First-principles data

silicon carbide (SiC) [P3m1], neutral interstitial silicon, 40 atoms/cell by vdW-DF-cx -> maximum local spin moment 0.001 μB
tetragonal PbTiO3 [P4mm], In substituting for Pb, 25% In by PBE (remark: doubtful) -> maximum local spin moment 0.167 μB
ordered AlTa₀.₅Nb₀.₅O₄ [Pnc2], tungsten at the tantalum position, 1 in every 4 substituted by r2SCAN+D3(BJ) (remark: doubtful: differences from other cells or methods may come from unequal k-meshes, smearings or other settings) -> maximum local spin moment 0.396 μB
manganese molybdate (MnMoO₄) [P2/c] by PBE (remark: not the ground state; doubtful: the moment doesn't fit the electron count, so bands are partly filled on this k-mesh) -> maximum local spin moment 2.786 μB
ordered Hf₀.₂₅Zr₀.₇₅O₂ [I4̄2m], tantalum at the zirconium position (site 1 of 2), 1 in every 12 substituted by HSEsol (remark: doubtful: differences from other cells or methods may come from unequal k-meshes, smearings or other settings) -> maximum local spin moment 0.384 μB
MnCrAl2O4Cl4 [Fmm2], sheet, 1 layer by rVV10 -> maximum local spin moment 3.234 μB
K2MoCl6 [Fm-3m], (111) surface, 16.8 Å film by PBEsol -> maximum local spin moment 1.270 μB
CuCrS2 [R3m], (11-20) surface, 6.9 Å film by HSEsol -> maximum local spin moment 3.146 μB
tungsten diselenide (WSe₂), neutral tungsten vacancy in a sheet, 36 atoms/cell by HSE06 -> maximum local spin moment 0.000 μB
AgInCr4Se8 [F-43m] by PBEsol -> maximum local spin moment 2.767 μB
ordered Zr₀.₅Ti₀.₅O₂ [C2/m], vanadium at the titanium position, 1 in every 6 substituted by r²SCAN (remark: doubtful) -> maximum local spin moment 0.708 μB
FeSbO4 [Cmmm] by LDA -> maximum local spin moment 3.683 μB
VCrBr₆, two-dimensional crystal by MS2 -> maximum local spin moment 2.735 μB
NaCrSe₂, film with its surfaces parallel to the (112̄0) planes, with a thickness of about 8 Å, orientation given in the ordered crystal's own axes by PBEsol+U -> maximum local spin moment 3.565 μB
Li₂MnO₂F(010) slab [Cc], thickness t = 8.7 Å by MS2 -> maximum local spin moment 3.634 μB
CeFeNiSi(001) slab [Cmcm], thickness t = 4.0 Å by PBE -> maximum local spin moment 0.564 μB
Cu₂SiO₄ [I4₁/amd] by r²SCAN -> maximum local spin moment 0.675 μB
Li2MnO2 [P-3m1] by PBE -> maximum local spin moment 4.268 μB
ordered In₀.₅Al₀.₅P₀.₅Sb₀.₅ [R3m], neutral indium vacancy, 28 atoms/cell by B3LYP -> maximum local spin moment 0.325 μB
β-silicon nitride, neutral nitrogen vacancy (site 1 of 2), 28 atoms/cell by PBE -> maximum local spin moment 0.051 μB
Li2MgMn3O8 [R-3m] by r²SCAN -> maximum local spin moment 2.573 μB [measured: Li2MgMn3O8 (cation-ordered cubic spinel, P4332): ordered moment 3 μB (powder, for Mn, 1.8 K, SQUID magnetisation isotherm up to 7 T)]
ordered Ge₀.₂₅Si₀.₇₅ [P3m1], neutral silicon vacancy (site 6 of 12), 48 atoms/cell by PBE -> maximum local spin moment 0.004 μB
HfVO₄ [Pmn2₁] by PBE -> maximum local spin moment 0.785 μB
alpha-molybdenum trichloride, two-dimensional crystal, 1L by PBEsol -> maximum local spin moment 0.754 μB
nickel germanate (Ni₂GeO₄) [Fd3̄m] by PBE -> maximum local spin moment 1.564 μB [measured: ordered moment 2.2 μB (cubic, for Ni, 4.2 K)]
Ru₃Co(001) slab [C2/m], thickness t = 13.7 Å by PBEsol (remark: doubtful) -> maximum local spin moment 0.903 μB
SiGe₂N₄ [P2₁/m], neutral silicon vacancy, 28 atoms/cell by PBE -> maximum local spin moment 0.905 μB
boron nitride (BN) [F4̄3m], silicon at the nitrogen position, 1 in every 27 substituted by r2SCAN+D4 -> maximum local spin moment 0.191 μB
Ca₂Mn₃O₈ [C2/m] by PBEsol (remark: not the ground state) -> maximum local spin moment 2.423 μB [measured: ordered moment 2.5 μB (for Mn, 4 K, neutron powder diffraction)]
MgMnS₂ [Pm] by LDA -> maximum local spin moment 4.294 μB
vanadium(III) oxychloride (VOCl) [Pmmn] by r2SCAN+rVV10 -> maximum local spin moment 1.868 μB [measured: ordered moment 1.48 μB (orthorhombic, for V, 4 K)]
FePS3 [C2/m], sheet, 2 layers by LDA -> maximum local spin moment 2.943 μB